As measured, SeBr (Aea2) has a = 14.069, b = 6.744, c = 5.309 Å (diffraction, on the paper's own axes). rev-vdW-DF2 gives α-SeBr a unit-cell edge length a of 15.16 Å, a cell length b of 6.379 Å, a lattice parameter c of 4.724 Å, a density of 4.620 g/cc, a ⟨d$_{NN}$⟩ of 2.403 Å and a d$_{min}$(Br–first shell) of 2.466 Å. DFT-PBE gives Mg2Cd [Cmcm] (+1.6% uniaxial strain along [010]) a unit-cell edge length a of 3.247 Å, a cell length b of 16.23 Å, a lattice parameter c of 5.014 Å, a density of 4.048 g/cc, a ⟨d$_{NN}$⟩ of 3.104 Å and a d$_{min}$(Mg–first shell) of 3.093 Å.